DFT results

I replacing Te in CuSc$_4$Te (space group P2$_1$/m) (1 of 4 replaced) was studied in PBEsol, where its density of states within about 0.4 eV of the Fermi energy equals 1.109 states/eV per atom.
BaCu$_2$Si (100) (space group Pmmn) (slab thickness = 4.2 Å) was studied in r2SCAN+SOC, where its density of states within about 0.2 eV of the Fermi energy equals 0.648 states/eV per atom.
Within r2SCAN+rVV10, the (100) surface of CuNiO2 (space group C2/m) (12.1 Å film) (remark: doubtful) is found to have an electron affinity of 4.4 eV.
The (11-20) surface of SrSn2As2 (space group R-3m) (6.3 Å film) was studied in HSE06, where its electron affinity equals 3.0 eV.
The (10-10) surface of MgCu3Ga2 (space group P63/mmc) (7.2 Å film) was studied in PBEsol, where its work function equals 4.4 eV.
Cu replacing Au (5-fold site) in Au$_3$GeSn$_4$Sr$_2$ (space group C222) (1 of 9 replaced) was studied in r²SCAN, where its density of states within about 0.4 eV of the Fermi energy equals 0.329 states/eV per atom.
Ag$_3$InPd$_3$Sb (space group Imm2) was studied in MS-PBEl, where its E$_f$ equals -0.2 eV per atom.
Within AM05, Mo2VO6 (space group P42/mnm) (remark: doubtful: it includes the strain energy of another functional's geometry) is found to have an E$_f$ of -2.1 eV per atom.
Within PET-OMat-S (machine-learned potential), MgZn$_4$Zr$_5$ (space group P4/mmm) is found to have a V/N of 19 Å3/atom.
Mg2ZnO3 (space group Cmmm) was studied in MACE-MPA-0 (machine-learned potential), where its V/N equals 10 Å3/atom.
Within r2SCAN+D3(BJ), Br$_2$Sc$_2$Si (space group C2/m) is found to have a density of states within about 0.4 eV of the Fermi energy of 0.192 states/eV per atom.
Lu replacing Sc in K$_2$O$_6$RuSc (space group Fm$\bar{3}$m) (1 of 4 replaced) was studied in AM05, where its density of states within about 0.4 eV of the Fermi energy equals 0.403 states/eV per atom.
GeMg$_2$Se$_4$ (space group Fd$\bar{3}$m) was studied in WC (remark: doubtful: it includes the strain energy of another functional's geometry), where its E$_f$ equals -0.7 eV per atom.
AgAu$_3$Pd$_{20}$ (space group I4/mmm) was studied in PET-OMat-S (machine-learned potential), where its polycrystalline transverse sound velocity equals 1.736 km/s and its elastic-constant Debye temperature T$_D$ equals 233.1 K.
Sr replacing Y in M'-O$_4$TaY (space group P2/c) (1 of 4 replaced) was studied in optB88-vdW (remark: doubtful: the moment doesn't fit the electron count, so bands are partly filled on this k-mesh), where its theoretical width of the largest electronic gap close to E$_F$ equals 4.142 eV and its theoretical E$_{gap}$ (HOMO-LUMO) equals 0.000 eV. In experiments on O4TaY (P2/c), the optical gap is 5.1 eV (at an unstated temperature, from absorption and luminescence, on a powder).
A neutral C-site vacancy in AgCNO (space group R$\bar{3}$) (24-atom simulation cell) was studied in r2SCAN50, where its theoretical width of the largest electronic gap close to E$_F$ equals 6.059 eV, its theoretical E$_{gap}$ (HOMO-LUMO) equals 6.059 eV, its total spin magnetic moment of the cell equals 2 μB and its largest local magnetic moment (spin contribution) equals 0.547 μB.
Within SOGGA, Co$_2$LiZr$_2$ (space group Immm) is found to have a density of states within about 0.4 eV of the Fermi energy of 0.831 states/eV per atom.
The (10-10) surface of AgCuNiSn (space group R-3m) (3.8 Å film) was studied in LDA, where its density of states within about 0.2 eV of the Fermi energy equals 0.534 states/eV per atom.
Within PBEsol, a neutral Pd interstitial in Pd$_5$SiTi (space group P4/mmm) (28-atom simulation cell) is found to have a density of states within about 0.4 eV of the Fermi energy of 0.344 states/eV per atom.
Sn substituting for P (site 4 of 4) in InAl2BP4 (space group Pm) (1 in 16) was studied in PBEsol (remark: doubtful), where its total spin magnetic moment of the cell equals 0.399 μB and its largest local magnetic moment (spin contribution) equals 0.054 μB.
A nanosheet of CdI2-type Br$_2$V (2 monolayers) was studied in HISS (remark: not the ground state), where its magnetic moment equals 1.0 μ_B/atom.
Zn replacing Cu in Ca$_4$Cu (space group Cc) (1 of 6 replaced) was studied in PET-OMat-S (machine-learned potential), where its substitutional energy equals -0.3 eV.
Within r2SCAN+D3(BJ)-ATM, a nanosheet of BrHSZr (space group R3m) (layer count 1) is found to have an E$_f$ of -1.5 eV per atom.
Within r²SCAN, A-type O$_3$Tb$_2$ (0001) (slab thickness = 5.8 Å) (remark: doubtful: the cells may be in different spin or electronic states, so their differences needn't come from the stated change) is found to have a surface energy per unit area of 1.3 J/m².
C replacing O (3-fold site) in AuCaO$_6$Pt$_2$ (space group C2/m) (1 of 18 replaced) was studied in PBEsol, where its substitutional energy equals 3.0 eV.
Within r²SCAN, a neutral O interstitial in Cs$_2$F$_4$OTe (space group Cmcm) (32-atom simulation cell) is found to have a largest atomic shift in the host crystal of 0.282 Å.
The (110) surface of RhBi4 (space group P4/nbm) (19.9 Å film) was studied in PBEsol, where its work function equals 4.0 eV.
Zr substituting for Ti (next to 3 In, 8 Pd and 3 Ti) in Ti2Pd3In (space group P-3m1) (1 in 12) was studied in PBEsol, where its substitutional energy equals -0.3 eV.
Au substituting for Pd in TaPd (space group P4/nmm) (1 in 16) was studied in HSE12s, where its density of states within about 0.4 eV of the Fermi energy equals 0.457 states/eV per atom.
AlCa$_2$Ga (space group Cmcm) was studied in BEEF-vdW, where its density of states within about 0.4 eV of the Fermi energy equals 0.625 states/eV per atom.
Ba$_3$LaS$_4$ (110) (space group P2/c) (slab thickness = 11.1 Å) was studied in PBEsol, where its work function equals 1.7 eV.
A neutral Rh-site vacancy in MoRh$_2$Zr$_3$ (space group P4/mmm) (24-atom simulation cell) was studied in PBEsol, where its density of states within about 0.4 eV of the Fermi energy equals 0.793 states/eV per atom.